1. α-quartz GeO₂(0001) surface [P3₁21], 7.7 Å film: DFT-PBE ionization potential 8.2 eV
2. TiNbSi₄(010) surface [Amm2], 3.5 Å film: PET-OMat-S (machine-learned potential) γ_surf 2.0 J/m²
3. TiNiCu(110) surface [I4mm], 4.4 Å film: DFT-PBEsol work function Φ 4.4 eV
4. TaWS4 [P-6m2], Cl substituting for S (next to 3 W), 1 in 16: optB88-vdW (remark: doubtful: it includes the strain energy of another functional's geometry) energy of substitution 0.9 eV
5. vacancy-ordered double perovskite Cs₂SnCl₆(111) surface, 6.0 Å film: HSE06@PBE calculated Eg 4.3 eV [experiment: bulk Cs2SnCl6 (Fm-3m): optical gap 4.53 eV (powder, diffuse reflectance)]
6. NbSiAs [P4/nmm], (100) surface, 13.9 Å film: DFT (r2SCAN) density of states N(E) averaged over approximately EF ± 0.2 eV 0.332 states/eV per atom
7. CoTe₂(010) surface [Pnnm], 15.5 Å film: DFT-PBEsol γ_surf 0.5 J/m²
8. LaEuP₂O₈ [I4̄m2]: DFT-PBEsol heat of formation -3.0 eV atom⁻¹
9. K₂HCl [R3̄m]: DFT-PBE Debye characteristic temperature from elastic data 249.8 K
10. Ta₂TiC₃ [C2/m], C-site Ge (next to 6 Ta), under -0.75% of biaxial strain in the (11-20) plane ({110} on the underlying cubic axes), 1 in 12: DFT-PBE unit-cell parameter a 5.399 Å, b lattice parameter 3.247 Å, unit cell dimension c 7.603 Å, mean distance between the dopant and its 6 nearest neighbours 2.428 Å, change in cell volume per atom 2.962 %
11. ZrO2 [P42/nmc], (100) surface, 9.1 Å film: DFT (r2SCAN) ionization potential 5.3 eV
12. Si8GeC5Sn2 [P3m1]: DFT (r2SCAN) calculated Eg 0.0 eV
13. Si₄Ge₃C [P3m1]: SevenNet-0 (machine-learned potential) average volume per atom 19 Å³/atom
14. NbW₂CN₂ [C2], neutral N interstitial, 24-atom cell, from the pure elements: optB88-vdW (remark: doubtful: it includes the strain energy of another functional's geometry) defect formation enthalpy ΔHf 5.0 eV
15. BiSbSeTe₂ [P2/m], nanosheet, 2 layers: PBE+D3(BJ) orientationally averaged effective hole mass (harmonic average) 0.233 m0
16. Sr2PbHfO6 [Fm-3m]: MACE-MPA-0 (machine-learned potential) average volume per atom 15 Å³/atom
17. cubic PdSe₂: LAK (remark: doubtful: the average over energy may be far from the value at the Fermi level itself, and can even change the other way) density of states N(E) averaged over approximately EF ± 0.4 eV 0.542 states/eV per atom
18. CsCl-type FeRh, Rh-site Ag, 1 in 16: SevenNet-0 (machine-learned potential) energy of substitution 1.1 eV
19. In₂GaPAs₂ [P3m1]: MS2 calculated occupied-unoccupied gap 0.075 eV
20. β-Y2Si2O7 [C2/m], (110) surface, 10.7 Å film: DFT-PBE ionization potential 6.3 eV
21. rhombohedral BaTiO3 [R3m], In substituting for Ti, 1 in 7: hybrid DFT (HSE06) calculated largest energy gap near the Fermi level 3.724 eV, calculated occupied-unoccupied gap 0.000 eV, maximum local spin moment 0.085 Bohr magnetons [experiment: BaTiO3 (P4mm): band gap 3.1 eV (undoped, approximate)]
22. NbW₃SSe₇ [P3m1], neutral W antisite on the Se site (site 7 of 7), 36-atom cell, from the pure elements: PET-MAD-S 1.6 (machine-learned potential) (remark: doubtful: it includes the strain energy of another functional's geometry) defect formation enthalpy ΔHf 4.7 eV
23. LiI(110) surface [Fm3̄m], 4.3 Å film: DFT-PBE E_vac − E_CBM 2.2 eV [experiment: LiI (Fm-3m): electron affinity 1.4 eV]
24. Co₃Al₄(001) surface [C2/m], 4.5 Å film: DFT-PBE calculated Eg 0.0 eV